Computed values

Task: estimate the LAK result for a freestanding sheet of HfTeSe4 in P2/m, #10 (1 layer).
Answer: hole conductivity effective mass (directional harmonic mean) 0.263 mₑ

Measurements on InSe (γ, R3m) find a hole mass of 0.17 m_e (along c, photoluminescence).
Task: estimate the rev-vdW-DF2 result for InSe in Cmcm, #63 (remark: doubtful: the gap is so narrow that the bands may be inverted).
Answer: hole conductivity effective mass (directional harmonic mean) 0.075 mₑ

Task: estimate the DFT-PBEsol result for HgCdMg2TeSe3 in P1, #1.
Answer: hole conductivity effective mass (directional harmonic mean) 0.262 mₑ, G_H 14.14 GPa, Young's modulus (Voigt–Reuss–Hill average) 38.49 GPa, maximum zone-centre vibrational frequency of the computational cell 284.0 cm⁻¹, E_mix (ref. Mg2CdHgTe4 and Mg2CdHgSe4, both I-4) 6.528 meV atom⁻¹ and VRH Poisson's ratio 0.361

Q: What does DFT-r2SCAN give for InSc3Ga2N6 in P1, #1?
A: The hole conductivity effective mass (directional harmonic mean) is 3.342 mₑ and the E_mix (ref. GaIn2N3 and GaSc2N3, both Imm2) is -3.041 meV atom⁻¹.

Q: What does rev-vdW-DF2 give for a freestanding sheet of PtSnSe4 in C2/m, #12 (3 layers)?
A: The hole conductivity effective mass (directional harmonic mean) is 0.364 mₑ.

Q: What does DFT-PBEsol give for K3F2Br in Immm (remark: doubtful)?
A: The hole conductivity effective mass (directional harmonic mean) is 1.418 mₑ.

Task: estimate the SCAN result for ZrHfPb2O6 in R-3, #148.
Answer: hole conductivity effective mass (directional harmonic mean) 0.730 mₑ and optical transition energy (median) 6.498 eV

Task: estimate the DFT-PBEsol result for a sheet of HfSeH2 in R-3m (3 layers).
Answer: hole conductivity effective mass (directional harmonic mean) 0.626 mₑ

Q: What does AM05+U give for BeZn3S4 in P-43m?
A: The hole conductivity effective mass (directional harmonic mean) is 0.475 mₑ, the G_H is 43.10 GPa, the Young's modulus (Voigt–Reuss–Hill average) is 109.8 GPa, the c11 is 118.8 GPa, the c12 is 62.38 GPa and the c44 is 57.30 GPa.

Experimentally, TiS3 (P21/m) has a hole mass of 0.95 m_e (along b, nano-ARPES).
Q: What does r²SCAN+D3(BJ) give for TiS3 in Cmcm?
A: The hole conductivity effective mass (directional harmonic mean) is 0.679 mₑ.

Task: estimate the DFT (LDA) result for PdBaO3 in P63mc, #186 (remark: doubtful).
Answer: hole conductivity effective mass (directional harmonic mean) 3.204 mₑ

Task: estimate the PBEsol+D3 result for Cs2LiSb in Cmcm (remark: doubtful).
Answer: hole conductivity effective mass (directional harmonic mean) 2.331 mₑ